DFT results

When InAs (F-43m) is measured, the highest zone-centre phonon is 216.3 cm⁻¹ (Raman line scan). GGA-PBEsol predicts that zinc-blende InAs (remark: without LO-TO splitting) has a top zone-centre optical mode of 208 cm-1.
As measured, GeZrO4 (I41/a) has a highest zone-centre phonon of 802 cm⁻¹ (powder, Raman spectroscopy). PBE+U gives GeZrO4 (P-4m2) (remark: without LO-TO splitting) a top zone-centre optical mode of 675 cm-1.
SevenNet-l3i5 (machine-learned potential) gives Sc4AlGaN6 (C2/m) (remark: without LO-TO splitting) a top zone-centre optical mode of 714 cm-1.
Tersoff (force field) gives Si3Ge5 (P-43m) (under biaxial strain of -0.5% in the (001) plane) (remark: without LO-TO splitting) a top zone-centre optical mode of 443 cm-1.
GFN1-xTB (tight binding) predicts that SnSi5 (Imm2) (under biaxial strain of -3% in the (001) plane) (remark: without LO-TO splitting) has a top zone-centre optical mode of 499 cm-1.
When unstrained GaN (F-43m) is measured, the highest zone-centre phonon is 552 cm⁻¹. GGA-PBE predicts that β-GaN (under biaxial strain of +2.4% in the (110) plane) (remark: without LO-TO splitting) has a top zone-centre optical mode of 503 cm-1.
LDA gives Zn2SeTe (P3m1) (remark: without LO-TO splitting) a top zone-centre optical mode of 221 cm-1.
PET-OMAD-S (machine-learned potential) predicts that ZnCdSe2 (P-4m2) (remark: without LO-TO splitting) has a top zone-centre optical mode of 201 cm-1.
When SiC (3C (zinc blende), F-43m) at ambient pressure is measured, the highest zone-centre phonon is 797.5 cm⁻¹ (292 K, FTIR reflectance). GGA-PBE gives 4H-SiC (at 5 gigapascals) (remark: without LO-TO splitting) a top zone-centre optical mode of 916 cm-1.
r²SCAN predicts that CdCu (Pm-3m) (in the CuZn lattice) (remark: without LO-TO splitting) has a top zone-centre optical mode of 262 cm-1.
GGA-PBE predicts that HgKRbO2 (I4mm) (under uniaxial strain of -1.2% in the [001] direction) (remark: without LO-TO splitting) has a top zone-centre optical mode of 598 cm-1.
GGA-PBE gives Nb2W (P-3m1) (remark: without LO-TO splitting) a top zone-centre optical mode of 212 cm-1.
GFN1-xTB (tight binding) gives fluorite-type CoSi2 (Fm-3m) (-1.5% biaxial strain in the (001) plane) (remark: without LO-TO splitting) a top zone-centre optical mode of 349 cm-1.
GGA-PBE gives HfN (P63/mmc) (+1.6% [0001] uniaxial strain, lateral dimensions fixed) (remark: without LO-TO splitting) a top zone-centre optical mode of 609 cm-1.
LDA predicts that ScBN2 (P-6m2) (remark: without LO-TO splitting) has a top zone-centre optical mode of 946 cm-1.
SevenNet-0 (machine-learned potential) predicts that AlTlPAs (P3m1) (remark: without LO-TO splitting) has a top zone-centre optical mode of 402 cm-1.
GGA-PBEsol gives SnZrBa2O6 (P4/mmm) (remark: without LO-TO splitting) a top zone-centre optical mode of 705 cm-1.
GFN1-xTB (tight binding) gives Ga2AlP3 (I-4m2) (+1.5% biaxial strain in the (001) plane) (remark: without LO-TO splitting) a top zone-centre optical mode of 375 cm-1.
PET-OMAD-S (machine-learned potential) predicts that Nb2TaHfN4 (P2/m) (remark: without LO-TO splitting) has a top zone-centre optical mode of 608 cm-1.
Experiment gives Li2O (Fm-3m) a highest zone-centre phonon of 520 cm⁻¹ (antifluorite, powder, Raman spectroscopy). GGA-PBEsol gives alpha-Li2O (remark: without LO-TO splitting) a top zone-centre optical mode of 539 cm-1.
r²SCAN gives a sheet of NbS2 (remark: without LO-TO splitting) a top zone-centre optical mode of 387 cm-1.
GGA-PBE predicts that CaSr3F8 (Pm-3m) (remark: without LO-TO splitting) has a top zone-centre optical mode of 354 cm-1.
When unstrained CaSe (Fm-3m) is measured, the highest zone-centre phonon is 168 cm⁻¹ (single crystal, infrared reflection). GGA-PBE predicts that CaSe (Fm-3m) (in the CaS lattice) (remark: without LO-TO splitting) has a top zone-centre optical mode of 219 cm-1.
MACE-MPA-0 (machine-learned potential) predicts that V2SeTe (C2/m) (remark: without LO-TO splitting) has a top zone-centre optical mode of 229 cm-1.
MACE-MPA-0 (machine-learned potential) predicts that Cd2SSe (P-4m2) (remark: without LO-TO splitting) has a top zone-centre optical mode of 227 cm-1.
PET-OMAD-S (machine-learned potential) gives a sheet of MoS2 (-1.5% uniaxial strain along the shortest lattice vector) (remark: without LO-TO splitting) a top zone-centre optical mode of 464 cm-1.
SevenNet-l3i5 (machine-learned potential) predicts that BaSi (Cmcm) (remark: without LO-TO splitting) has a top zone-centre optical mode of 255 cm-1.
MACE-MPA-0 (machine-learned potential) predicts that a sheet of ZrS2 (+4.8% uniaxial strain in its plane, at right angles to a shortest lattice vector, other dimensions held) (remark: without LO-TO splitting) has a top zone-centre optical mode of 299 cm-1.
When ZnS (F-43m) is measured, the highest zone-centre phonon is 278 cm⁻¹ (at 16 K, by Raman scattering). GGA-PBEsol gives zinc-blende ZnS (F-43m) (remark: without LO-TO splitting) a top zone-centre optical mode of 281 cm-1.
GGA-PBE predicts that D022 Ga3Ta (remark: without LO-TO splitting) has a top zone-centre optical mode of 229 cm-1.
PET-OMAD-S (machine-learned potential) predicts that Zn5S2SeTe2 (I-4m2) (remark: without LO-TO splitting) has a top zone-centre optical mode of 296 cm-1.
r²SCAN gives PbCdLi2 (Fm-3m) (remark: without LO-TO splitting) a top zone-centre optical mode of 284 cm-1.